Simulation summary

Calculations on In4GaBP6 (C222) with PET-OMat-S (machine-learned potential) yield a shear modulus (Hill average) of 40.14 GPa, a Young's modulus (Hill average) of 101.2 GPa, a Poisson's ratio (Hill average) of 0.260, a Vickers hardness (empirical estimate) of 6.061 GPa, a longitudinal speed of sound in a polycrystal of 5.265 km/s and a transverse speed of sound in a polycrystal of 2.998 km/s.
Experiment gives CdSO4 (Pmn21) a volume of 12.12 Å³/atom (diffraction). Calculations on CdSO4 (Cmcm) with PET-OMAD-S (machine-learned potential) yield a volume of 13.2 Å³/atom.
Calculations on rhombohedral ordered Mg0.25Cd0.75S0.5Se0.5 (R3m, no. 160) with GGA-PBEsol (remark: without LO-TO splitting) yield a highest zone-center phonon of 298 cm-1.
With LAK, we obtain for tetragonal Zr2Pd3Ag (P4mm, no. 99) a density of states within about 0.2 eV of the Fermi level of 0.355 states/eV per atom.
Calculations on monoclinic BiSb3S4Te2 (Cm, no. 8) with HISS yield a calculated smallest direct gap of 1.062 eV.
Calculations on TaMoS3Se (P3m1) with HSE06+D3(BJ) yield a formation energy of -1.05 eV/atom.
Calculations on tetragonal InAuSb2 (P-4m2, no. 115) with DFT-LDA yield a volume of 30.4 Å³/atom.
In the lab, unstrained Si3N4 (amorphous) shows an electronic permittivity of 3.8. In the lab, unstrained Si3N4 (α, P31c) shows a refractive index of 2.1 (single crystal). Calculations on alpha-Si3N4 (P31c, no. 159) (+3% (11-20) biaxial strain) with GGA-PBEsol yield a lowest optical phonon at the zone centre (negative if imaginary) of 197.6 cm⁻¹, a mean electronic relative permittivity of 4.415 and a long-wavelength refractive index (mean over directions) of 2.101.
With GGA-PBEsol, we obtain for hexagonal SrCo3Ga2 (P6/mmm, no. 191) (lattice fixed to that of SrIr3Ga2) (remark: without LO-TO splitting) a highest zone-center phonon of 222 cm-1.
With PET-OMat-S (machine-learned potential), we obtain for cubic ordered Y3Al0.5Ga0.5N (Fm-3m, no. 225) (sheared by +2.25% between the [110] and [001] axes) a lowest optical phonon at the zone centre (negative if imaginary) of 46.82 cm⁻¹.
With LAK, we obtain for tetragonal Hf2CuAs4 (P-4m2, no. 115) (remark: doubtful: it includes the strain energy of another functional's geometry) a formation energy of -0.55 eV/atom.
With GGA-PBEsol, we obtain for RuCoPbO6 (P312) (at 8 GPa) (remark: doubtful) a volume of 11.1 Å³/atom.
With HSE, we obtain for kotulskite (PdTe) (P63/mmc) (+2.4% uniaxial strain along [1-100], other dimensions held) (remark: without LO-TO splitting) a highest zone-center phonon of 179 cm-1.
With PET-MAD-S 1.6 (machine-learned potential), we obtain for cubic CaYAgGa (F-43m, no. 216) a formation energy of -0.47 eV/atom.
With HSE, we obtain for Cs2K2ZnSb2 (R-3m) (remark: without LO-TO splitting) a highest zone-center phonon of 273 cm-1.
With PET-OMat-S (machine-learned potential), we obtain for cubic HfIrCu4 (F-43m, no. 216) a shear modulus (Hill average) of 71.03 GPa, a Young's modulus (Hill average) of 188.2 GPa, an elastic constant C11 of 283.3 GPa, an elastic constant C12 of 126.4 GPa, an elastic constant C44 of 66.46 GPa and a Poisson's ratio (Hill average) of 0.325.
As measured, AgCd2GaSe4 (Pmn21) has a band gap of 1.7 eV (293 K, optical absorption edge). With r²SCAN, we obtain for tetragonal AgCd2GaSe4 (I-42m, no. 121) a calculated smallest direct gap of 0.886 eV.
With GGA-PBEsol, we obtain for rhombohedral CsTlPb2Cl6 (R3, no. 146) an elastic constant C13 of 18.37 GPa, an elastic constant C33 of 20.25 GPa, an elastic constant C44 of 8.80 GPa, a Poisson's ratio (Hill average) of 0.379, a longitudinal speed of sound in a polycrystal of 2.477 km/s and a transverse speed of sound in a polycrystal of 1.092 km/s.
With DFT-LDA, we obtain for GeAs4STe6 (P-3m1) (on the lattice of GeSb4STe6) a calculated band gap of 0.00 eV.
Calculations on rhombohedral Cd7S2Te5 (R3m, no. 160) with GGA-PBEsol (remark: doubtful: the gap is so narrow that the bands may be crossed or inverted) yield a calculated smallest direct gap of 0.129 eV.
With HSE, we obtain for orthorhombic ordered Cd0.5Mg0.5Se (Pmc2_1, no. 26) a calculated smallest direct gap of 2.515 eV.
With rev-vdW-DF2, we obtain for HfCrPt4 (Pmmm) (remark: not the ground state; doubtful: it includes the strain energy of another functional's geometry) a formation energy of -0.56 eV/atom.
Calculations on tetragonal SrYSi (P4/nmm, no. 129) with MACE-MPA-0 (machine-learned potential) yield a lowest optical phonon at the zone centre (negative if imaginary) of 33.24 cm⁻¹.
Calculations on tetragonal TaNb2Mo5 (I4/mmm, no. 139) with r2SCAN+SOC yield a density of states within about 0.2 eV of the Fermi level of 0.512 states/eV per atom.
Calculations on VNi2Zn (P4/mmm) (on the lattice of VRu2Zn) with PBEsol+SOC yield a density of states within about 0.2 eV of the Fermi level of 1.138 states/eV per atom, a largest spin moment on one atom of 0.945 μB and a largest orbital moment on one atom, in size of 0.018 μB.
Calculations on tetragonal FeCd2Ag (P4/mmm, no. 123) (+3% (001) biaxial strain) with r2SCAN-L yield a density of states within about 0.2 eV of the Fermi level of 0.555 states/eV per atom, a mean Fermi velocity of 5.399 10⁵ m/s, a spin polarisation near the Fermi level of -44.95 %, a largest spin moment on one atom of 2.829 μB and a mean in-plane stress, positive in tension of 1.233 GPa.
Calculations on TaTe4 (P4/mcc) (+3.38% shear strain between [110] and [001]) with GGA-PBEsol (remark: without LO-TO splitting) yield a highest zone-center phonon of 182 cm-1.
With HSE, we obtain for tetragonal Mg2Sc2Ni (I4/mmm, no. 139) (+2% (001) biaxial strain, out-of-plane dimension fixed) (remark: without LO-TO splitting) a highest zone-center phonon of 269 cm-1.
With r2SCAN+SOC, we obtain for ZrNbAlC (P-6m2) a volume of 15.8 Å³/atom.
With vdW-DF3-opt1, we obtain for monoclinic ordered Cd0.25Hg0.75Se0.5S0.25Te0.25 (Cm, no. 8) an energy of mixing from CdHg3Se3Te and CdHg3S3Te in the R3m structure of 1.810 meV/atom.
In the lab, unstrained Bi2O3 (P-421c) shows a volume of 16.91 Å³/atom (diffraction). With GGA-PBEsol, we obtain for HP-Bi2O3 (+1.6% (10-10) biaxial strain) a volume of 15.8 Å³/atom.
With GGA-PBEsol, we obtain for orthorhombic Pb3ZnSe4 (Amm2, no. 38) (remark: without LO-TO splitting) a highest zone-center phonon of 170 cm-1.